Ga2SbTe4Cl7 (P21/c): calculated and measured properties

Volume. Calculations give 30.84 Å³/atom with r2SCAN+rVV10. Experiment gives 30.89 Å³/atom (123 K, diffraction).